Calculated properties

PET-OMat-S (machine-learned potential) predicts that hexagonal Fe₄ZnGaN₂ [P-6m2] (remark: doubtful: it relaxed to a cell whose proportions differ from the given one's by over 8%) has a lowest optical phonon at the zone centre (negative if imaginary) of 74.30 cm⁻¹.

DFT-r2SCAN gives cubic HfAgZn₂ [Fm-3m] a volume of 16.3 Å³ per atom.

r2SCAN+rVV10 predicts that orthorhombic Nb₄Ru₄CN₃ [Amm2] has a computed band gap of 0.00 eV.

PET-OMat-S (machine-learned potential) gives tetragonal TaCo₄Al₅ [P4/mmm] a shear modulus (Hill average) of 97.48 GPa, a Young's modulus (Hill average) of 245.4 GPa, an elastic constant C11 of 276.0 GPa, an elastic constant C12 of 107.4 GPa, an elastic constant C13 of 131.3 GPa and an elastic constant C33 of 234.8 GPa.

HSE12s gives hexagonal HfCuSi [P6₃/mmc] a volume of 15.4 Å³ per atom.

GAM gives Sr5Se2S2Te [Immm] a volume of 32.3 Å³ per atom.

DFT (LDA) predicts that Mn7Sn [Fm-3m] has a density of states within about 0.2 eV of the Fermi level of 1.590 states/eV per atom, a spin polarisation near the Fermi level of -17.74 % and a largest spin moment on one atom of 3.381 μB.

DFT (LDA) predicts that hexagonal Ti₂Sn [P6₃/mmc] (-1.2% equibiaxial strain in (10-10)) has a volume of 16.9 Å³ per atom. In experiments on unstrained Ti2Sn (P63/mmc), the volume is 17.81 Å³/atom (diffraction).